Calculated properties

Mo3Se2STe3, sheet by r²SCAN (remark: doubtful) -> ionization energy 5.45 eV
Li2NaKTe2 (Pmma), (110)-oriented surface, slab thickness = 4.6 Å by PBEsol -> ionization energy 3.96 eV
ZrTiS4 (P21/m), (010) surface, 7.3 Å film by PBEsol -> ionization energy 6.00 eV
cubic indium nitride, (110)-oriented surface, slab thickness = 3.5 Å by PBE -> ionization energy 5.40 eV
zinc blende gallium phosphide (F-43m), (110)-oriented surface, slab thickness = 7.7 Å by PBE+D3(BJ) -> ionization energy 5.37 eV [measured: ionisation energy = 6.01 eV ((110) face)]
gallium nitride, (110) film, approximately 11 Å thick, with B on the outermost Ga sites by MS2 -> ionization energy 6.36 eV
tungsten disulfide, neutral Va_S defect in a sheet, 36 atoms/cell by PBEsol -> ionization energy 5.79 eV
AlInAsSb (R3m), (11-20)-oriented surface, slab thickness = 6.4 Å by PBEsol -> ionization energy 4.95 eV